CaF2-type PtAl2, biaxially strained by +1% in the (001) plane / DFT (PBE) (remark: without LO-TO splitting) / ω_max(Γ) 294 1/cm
MnPt5Ni6 [P4/mmm], biaxially strained by -2% in the (001) plane / DFT (r2SCAN) / electronic DOS in a window of about ±0.4 eV centered on the Fermi energy 0.949 states/eV per atom / electron spin polarization in an energy window around EF -52.78 % / max. atomic spin moment ms 3.754 μB / strain energy per atom 7.975 meV per atom / average in-plane stress (σxx + σyy)/2 (tensile > 0) -4.843 GPa
W4Se5Te3 [P3m1], -3.6% equibiaxial strain in (0001), other strain components zero / PBE0@PBE / computed lowest direct bandgap 2.073 eV
Sr4TiCr6O16 [I-43m] / PBE+U / magnetic moment per atom 0.59 μB/atom
Y2PCl3 [P4/mmm], uniaxial [110] strain of +2% / PET-MAD-S 1.6 (machine-learned potential) / mean atomic volume 27.5 Å3/atom
Ni4Ag3In3 [P2/m], biaxially strained by +0.75% in the (100) plane / DFT (PBE) / mean atomic volume 17.5 Å3/atom
GeSc2Se4, free-standing 2D crystal / vdW-DF-C09 (remark: doubtful) / ionization potential (IP) 5.11 eV
PbSi3C4 [Pmm2] / DFT (PBEsol) / B0 186 GPa
SnMoS4 [Imma], at p = 1.5 GPa / DFT (PBEsol) / electronic DOS in a window of about ±0.4 eV centered on the Fermi energy 0.488 states/eV per atom
AlB4N5 [Cm], at p = 4 GPa / rev-vdW-DF2 / computed lowest direct bandgap 2.505 eV
NbPtS4 [P2/m] / PBE+D3(BJ) / E_f -0.64 eV atom⁻¹
BiSc2GaN4 [C2/m] / DFT (PBEsol) / computed E_gap 1.12 eV
Sn5C4Ge [R3m] / rev-vdW-DF2 / mean atomic volume 18.4 Å3/atom
CGe2Si2 [R3m], at p = 1 GPa / rev-vdW-DF2 / mean atomic volume 17.2 Å3/atom
alpha-cristobalite SiO2 [P4_12_12], biaxially strained by +0.75% in the (001) plane / DFT (PBEsol) / mean atomic volume 15.2 Å3/atom; vs experiment: unstrained SiO2 (P41212): volume = 14.35 Å³/atom (diffraction)
La4Zr3O12 [R-3], +1% equibiaxial strain in (0001), other strain components zero / DFT (PBEsol) / electron band mass 1.68 m_e
CoAg [Pm-3m] / DFT (r2SCAN) (remark: doubtful: it includes the strain energy of another functional's geometry) / total-energy difference E − E_Cmmm 150.7 meV per atom
HfZr3S8 [Pmm2] / DFT (PBEsol) / mean atomic volume 19.9 Å3/atom
RuIrCuPt [P4mm] / DFT (PBEsol) / lowest q = 0 optical phonon frequency ν_opt (minus sign if imaginary) 100.1 1/cm
cubic perovskite CaSnO3 [Pm-3m] / hybrid DFT (HSE06) / computed lowest direct bandgap 4.498 eV
CdMgSSe [P3m1] / DFT (PBE) / mean atomic volume 26.4 Å3/atom
OsS2 [Pnnm] / DFT (PBE) / mean atomic volume 15.9 Å3/atom; vs experiment: OsS2 (Pa-3): volume = 14.79 Å³/atom (diffraction)
Cu2GaAlO4 [P-3m1] / revPBE+D3(BJ) (remark: doubtful) / hole eff. mass (directional harmonic avg.) 1.781 m_e
NbW2MoS8 [P3m1] / GFN1-xTB (tight binding) (remark: doubtful: it relaxed to a cell whose proportions differ from the given one's by over 8%) / computed E_gap 0.00 eV
TiYAl2O6 [P-3m1], +6.75% [1-100]/[0001] shear strain / WC (remark: doubtful: the average over energy may be far from the value at the Fermi level itself, and can even change the other way) / electronic DOS in a window of about ±0.2 eV centered on the Fermi energy 0.269 states/eV per atom
ZrSi2-type HfGe2, +4.5% [010]/[001] shear strain / PW91 / computed E_gap 0.00 eV; vs experiment: unstrained HfGe2 (Cmcm): band gap = 0 eV (a metal, no gap)
Zn2GaAl3O8 [Cm], -1.5% biaxial strain in the (001) plane / PBEsol+D3(BJ) / hole eff. mass (directional harmonic avg.) 1.568 m_e
TiReSe3Te [P3m1], at p = 6 GPa / r²SCAN+rVV10 / electronic DOS in a window of about ±0.2 eV centered on the Fermi energy 0.619 states/eV per atom
GaSbBr6, sheet, +1.5% biaxial strain in its plane / AM05 / conduction band minimum below the vacuum level 4.26 eV
Sn4CuAu3 [P-3m1], -2% biaxial strain in the (0001) plane / AM05 / computed E_gap 0.00 eV
Cu [Fm-3m] / DFT (PBE) / electronic DOS in a window of about ±0.2 eV centered on the Fermi energy 0.292 states/eV per atom / mean Fermi speed 11.27 10⁵ m/s / Voigt–Reuss–Hill shear modulus 53.63 GPa / Hill-averaged Young's modulus 143.4 GPa / elastic modulus C11 181.0 GPa / elastic modulus C12 129.6 GPa; vs experiment: shear modulus = 48.3 GPa (293 K, isotropic aggregate), Young's modulus = 125 GPa (fcc), C11 = 168 GPa (single crystal, 300 K), C12 = 121 GPa (fcc, single crystal, 298 K)
ZrVNiSi2 [I-4m2] / DFT (PBEsol) / electronic DOS in a window of about ±0.2 eV centered on the Fermi energy 1.020 states/eV per atom / electron spin polarization in an energy window around EF -10.34 % / max. atomic spin moment ms 0.289 μB